We ran GGA-PBEsol on YInSc<sub>2</sub>N<sub>4</sub> [Cmmm] (remark: doubtful) and found that its static dielectric constant κ is 105.5.
We ran GGA-PBEsol on AlCu<sub>2</sub>Ba [R-3m] (+2.25% axial strain in the [0001] direction) and found that its minimum optical phonon frequency ω<sub>min</sub> at the Γ point (imaginary modes negative) is 53.03 cm-1.
We ran HSE on SnInSb [P3m1] (+1.5% axial strain in the [0001] direction) and found that its calculated bandgap energy is 0.00 eV.
We ran GGA-PBEsol on Pt<sub>2</sub>HfSi<sub>2</sub> [I4/mmm] (remark: without LO-TO splitting) and found that its highest phonon wavenumber at q = 0 (without LO–TO splitting) is 561 cm-1.
When Pt6SiGe3 [C2/m] (+1.6% uniaxial strain along [100]) is calculated with r²SCAN, the calculated bandgap energy is 0.00 eV.
We ran HSE on Ga<sub>4</sub>Mn [Im-3m] (under 4 GPa) and found that its magnetic moment per atom is 0.00 Bohr magnetons per atom.
We ran PET-MAD-S 1.6 (machine-learned potential) on LaY<sub>3</sub>PSbBi<sub>2</sub> [Pm] and found that its V/N is 30.1 Å^3/atom.
We ran mBEEF on In<sub>2</sub>ZnAg [Amm2] (remark: doubtful: it includes the strain energy of another functional's geometry) and found that its ΔH<sub>f</sub> is 0.00 eV/atom.
We ran DFT-LDA on AlTa<sub>6</sub>Ge [Pm-3] and found that its electronic density of states near the Fermi level (within about 0.2 eV) is 1.296 states/eV per atom.
We ran DFT-LDA on In<sub>3</sub>AsS<sub>2</sub> [Immm] and found that its electronic density of states near the Fermi level (within about 0.2 eV) is 0.268 states/eV per atom.
When calcite (CaCO<sub>3</sub>) is calculated with HSE, the V/N is 12.4 Å^3/atom. As measured, CaCO3 (R-3c) has a volume of 12.20 Å³/atom (diffraction).
When MgPd2Ga [Fm-3m] is calculated with MS2, the electronic density of states near the Fermi level (within about 0.2 eV) is 0.395 states/eV per atom and the mean Fermi velocity ⟨v<sub>F</sub>⟩ is 8.564 10⁵ m/s.